Computed values

AsBiO₃ (space group Pc) by r2SCAN+D4 → E_f -1.37 eV/atom
Cd4Zn3Be13Te20 (space group P-4m2) by r2SCAN+rVV10 → E_f -0.45 eV/atom
Ag₃Au₂In (space group Pmmm) by r²SCAN → E_f -0.08 eV/atom
VB4 (space group Immm) by r²SCAN → E_f -0.32 eV/atom
1T-CS₂Ta₂ (space group P3̄m1) by vdW-DF-cx → E_f -1.03 eV/atom
MgRuSiTi (space group F4̄3m) by r²SCAN → E_f -0.48 eV/atom
Zr3SeS5 (space group Pmn21) by r2SCAN+rVV10 → E_f -1.73 eV/atom
C₉Hf₁₄Zr₂ (space group P3m1) by r²SCAN → E_f -0.81 eV/atom
Ba2Pt2Au (space group Cmce) by r²SCAN → E_f -0.82 eV/atom
F₂O₁₁Se₆ (space group C2) by r2SCAN+D4 → E_f -0.88 eV/atom
ScBr3 (space group R-3c) by PBEsol → E_f -1.65 eV/atom [lab value: ScBr3 (R-3): formation enthalpy = -743.1 kJ/mol, or -1.925 eV/atom (298 K)]
TiP-type CMo by r²SCAN → E_f 0.07 eV/atom [lab value: CMo (phase not stated): formation enthalpy = -8.368 kJ/mol (298 K)]
ordered Ge₀.₉Si₀.₁ (space group I4̄) by r²SCAN → E_f 0.00 eV/atom
Y2Hg9Ge4F24 (space group P-1) by r2SCAN+D4 → E_f -2.42 eV/atom
N₂O₄ScSi₂Y (space group Pbca) by r²SCAN → E_f -2.85 eV/atom
Ba4BiSb3O12 (space group R-3) by r²SCAN → E_f -2.22 eV/atom
Na2Ca2N (space group R-3m) by r2SCAN+rVV10 → E_f -0.55 eV/atom
Ca₂H₆MgMo (space group Fm3̄m) by r²SCAN → E_f -0.38 eV/atom
Ge₃Ir₄LaP₉ (space group R3) by r²SCAN → E_f -0.80 eV/atom
C49 Si₂Ti (space group Cmcm) by r²SCAN → E_f -0.54 eV/atom [lab value: Si2Ti (Fddd): formation enthalpy = -0.591 eV/atom (solute-solvent drop calorimetry)]
Co7Ni8Ga (space group I4/mmm) by r²SCAN → E_f -0.05 eV/atom
MoSSe (space group P3̄m1) by r2SCAN+rVV10 → E_f -0.86 eV/atom
B₂LaO₆Sc (space group R3̄) by HSE06 → E_f -3.19 eV/atom
PdSiTi (space group Pnma) by r²SCAN → E_f -0.87 eV/atom
In₂N₄W (space group P4₁22) by r2SCAN+rVV10 → E_f -0.15 eV/atom
GeTe₅Tl₂ (space group I4/mcm) by r2SCAN+rVV10 → E_f -0.18 eV/atom
Na3Mg3Sc3TeSe8 (space group Cm) by r²SCAN → E_f -1.65 eV/atom
delta-Ni₃Sb by PBEsol → E_f -0.18 eV/atom [lab value: formation enthalpy = -75.3 kJ/mol (δ)]
BiCaMg₄Sb₃Sr (space group P3m1) by r²SCAN → E_f -0.87 eV/atom
TlBa2PbTi2Nb2O12 (space group P-4m2) by r²SCAN → E_f -2.85 eV/atom
ordered In₀.₅Ga₀.₅Pb (space group P4/nmm) by r²SCAN → E_f 0.06 eV/atom
CsIn₂Te₄Tl (space group C2/c) by r2SCAN+rVV10 → E_f -0.66 eV/atom